How well do first-principles methods describe BaLaGaO4 (P212121)?

### Volume
| source | value | notes |
|---|---|---|
| HSE06 | 15.32 Å³/atom | calculated |
| r2SCAN | 15.36 Å³/atom | calculated |
| r²SCAN+rVV10 | 15.21 Å³/atom | calculated |
| expt. | 15.42 Å³/atom | diffraction |